[PET-OMAD-S (machine-learned potential)] Cu3 Na1 Ru2 S6 (C2/m, monoclinic): cell volume per atom = 19 Å^3/atom
[DFT (r2SCAN)] YInN2 (P21/m), -1.5% biaxial strain in the (010) plane: cell volume per atom = 13 Å^3/atom
[PET-OMat-S (machine-learned potential)] Al1 C2 Sc1 Zn1 (P-4m2, tetragonal), at 4.5 GPa: cell volume per atom = 13 Å^3/atom
[DFT (r2SCAN)] Hf1 Si4 W2 Zr1 (Pmm2, orthorhombic), at 4 GPa: cell volume per atom = 16 Å^3/atom
[PET-MAD-S 1.6 (machine-learned potential)] Ge3Si7 (Imm2), at 4 GPa: cell volume per atom = 20 Å^3/atom
[DFT (r2SCAN)] Mo1 N2 Nb1 (P-6m2, hexagonal), ε_biax = -2% in the (0001) plane: cell volume per atom = 10 Å^3/atom
[PET-OMAD-S+D3(BJ) (machine-learned potential)] 3R-tungsten(IV) sulfide (R3m, rhombohedral), ε_biax = -1.2% in the (0001) plane: cell volume per atom = 16 Å^3/atom; vs lab value: unstrained WS2 (R3m): volume 17.74 Å³/atom (diffraction)
[DFT-PBEsol] C1 Si3 (P-4m2, tetragonal): cell volume per atom = 15 Å^3/atom
[DFT-PBEsol] Al7 B1 N8 (P3m1, trigonal): cell volume per atom = 10 Å^3/atom
[Stillinger-Weber (force field)] Hg1 Se1 Te1 Zn1 (R3m, rhombohedral): cell volume per atom = 28 Å^3/atom
[PET-OMat-S (machine-learned potential)] MnSe (manganese monoselenide) (R-3m, rhombohedral): cell volume per atom = 20 Å^3/atom; vs lab value: MnSe (P63mc): volume 24.70 Å³/atom (diffraction)
[CHGNet 0.3.0 (machine-learned potential)] C1 Hf2 N1 (R-3m, rhombohedral): cell volume per atom = 12 Å^3/atom